inverse perovskite CInTi₃ by PET-OMAD-S (machine-learned potential) -> shear modulus (VRH average) 79.05 GPa, E_VRH 201.0 GPa, c11 283.4 GPa, c12 78.38 GPa, c44 66.37 GPa, Poisson's ratio ν_H in the Hill approximation 0.272
Al₂CoRu (space group P4/mmm), 1 + 1 superlattice by PET-OMat-S (machine-learned potential) -> shear modulus (VRH average) 102.0 GPa, E_VRH 257.6 GPa, Poisson's ratio ν_H in the Hill approximation 0.262, longitudinal wave speed c_L in a polycrystal 6.715 km s⁻¹, transverse elastic wave velocity in the polycrystal 3.813 km s⁻¹, Θ_D (elastic) 541.6 K
C₂VZr (space group P6̄m2) by PET-OMat-S (machine-learned potential) -> shear modulus (VRH average) 63.15 GPa, E_VRH 170.5 GPa, c11 246.3 GPa, c12 214.5 GPa, c13 84.98 GPa, c33 452.3 GPa
MoN₂Ti (space group Imm2), -0.8% biaxial strain in the (001) plane by DFT (PBEsol) -> shear modulus (VRH average) 261.9 GPa, E_VRH 632.5 GPa, strain energy 3.451 meV per atom, average in-plane normal stress (+ tensile, − compressive) -6.818 GPa, Poisson's ratio ν_H in the Hill approximation 0.207, longitudinal wave speed c_L in a polycrystal 9.703 km s⁻¹
BGaAs2 (space group P-4m2) by PET-OMAD-S (machine-learned potential) -> shear modulus (VRH average) 57.15 GPa, E_VRH 142.1 GPa, c11 178.1 GPa, c12 34.81 GPa, c13 61.08 GPa, c33 161.7 GPa
Hg₂Ir (space group P4/mmm) by PET-OMAD-S (machine-learned potential) -> shear modulus (VRH average) 50.32 GPa, E_VRH 133.4 GPa, c11 220.5 GPa, c12 31.57 GPa, c13 110.0 GPa, c33 228.8 GPa
NaFeAs (space group P4/nmm) by PET-OMAD-S (machine-learned potential) -> shear modulus (VRH average) 30.89 GPa, E_VRH 76.44 GPa, c11 110.8 GPa, c12 28.53 GPa, c13 30.74 GPa, c33 56.06 GPa
gallium(III) antimonide by PET-OMAD-S (machine-learned potential) -> shear modulus (VRH average) 25.92 GPa, E_VRH 65.89 GPa, c11 70.53 GPa, c12 36.63 GPa, c44 34.46 GPa, Poisson's ratio ν_H in the Hill approximation 0.271; vs measured: shear modulus = 34.2 GPa (isotropic average of measured elastic constants), Young's modulus = 85 GPa (polycrystal, 298 K), C11 = 89.7 GPa (302 K, ultrasonic pulse-echo), C12 = 40.23 GPa (single crystal, 300 K), C44 = 44.4 GPa, Poisson's ratio = 0.248 (isotropic average of measured elastic constants)
Li2IBr (space group P4/mmm) by DFT (PBEsol) -> shear modulus (VRH average) 16.30 GPa, E_VRH 40.21 GPa, largest normal-mode wavenumber at the simulation cell's Brillouin-zone center 272.0 cm^-1, Poisson's ratio ν_H in the Hill approximation 0.233, longitudinal wave speed c_L in a polycrystal 3.427 km s⁻¹, transverse elastic wave velocity in the polycrystal 2.022 km s⁻¹
delafossite ScCuO2 (space group R-3m) by PET-OMAD-S (machine-learned potential) -> shear modulus (VRH average) 32.51 GPa, E_VRH 90.64 GPa, c11 202.5 GPa, c12 77.55 GPa, c13 102.9 GPa, c33 378.8 GPa
C₂Hf₂NTi (space group P3̄m1) by SevenNet-l3i5 (machine-learned potential) -> shear modulus (VRH average) 148.9 GPa, E_VRH 369.0 GPa, c11 427.8 GPa, c12 142.0 GPa, c13 138.1 GPa, c33 432.1 GPa
HgTe (space group F-43m) by PET-OMAD-S (machine-learned potential) -> shear modulus (VRH average) 8.69 GPa, E_VRH 24.20 GPa, c11 42.45 GPa, c12 34.89 GPa, c44 15.02 GPa, Poisson's ratio ν_H in the Hill approximation 0.392; vs measured: shear modulus = 14.6 GPa (290 K, Hill average from single-crystal stiffnesses), Young's modulus = 39.4 GPa (290 K, Hill average from single-crystal stiffnesses), C11 = 54.8 GPa (zincblende, 290 K), C12 = 36.6 GPa (zinc blende, 300 K), C44 = 21.16 GPa (single crystal, 290 K, ultrasonic), Poisson's ratio = 0.35 (290 K, Hill average from single-crystal stiffnesses)
CHfZr₂ (space group P6₃/mmc) by PET-OMat-S (machine-learned potential) -> shear modulus (VRH average) 59.02 GPa, E_VRH 150.6 GPa, c11 227.0 GPa, c12 77.47 GPa, c13 57.17 GPa, c33 181.5 GPa
RuSiZr₂ (space group P6₃/mmc) by PET-MAD-S 1.6 (machine-learned potential) -> shear modulus (VRH average) 29.87 GPa, E_VRH 83.12 GPa, c11 133.2 GPa, c12 114.1 GPa, c13 118.8 GPa, c33 218.9 GPa
rock-salt sodium fluoride by DFT (PBEsol) -> shear modulus (VRH average) 32.20 GPa, E_VRH 79.52 GPa, c11 105.8 GPa, c12 22.10 GPa, c44 26.98 GPa, largest normal-mode wavenumber at the simulation cell's Brillouin-zone center 285.1 cm^-1; vs measured: shear modulus = 31.4 GPa (298 K, ultrasonic pulse superposition), Young's modulus = 76 GPa, C11 = 97 GPa (295 K), C12 = 21.05 GPa (300 K, ultrasonic pulse-echo), C44 = 28 GPa (single crystal)
bcc elemental sodium, at 4 GPa by PET-OMAD-S (machine-learned potential) -> shear modulus (VRH average) 4.55 GPa, E_VRH 12.69 GPa, c11 22.26 GPa, c12 19.34 GPa, c44 9.26 GPa, Poisson's ratio ν_H in the Hill approximation 0.396; vs measured: Na (Im-3m) at ambient pressure: shear modulus = 2.53 GPa, C12 = 6.22 GPa (single crystal, 299 K, low reliability), C44 = 4.3 GPa, Poisson's ratio = 0.32 (polycrystal); Na (bcc, Im-3m) at ambient pressure: Young's modulus = 6.8 GPa (298 K), C11 = 7.69 GPa (single crystal, 299 K)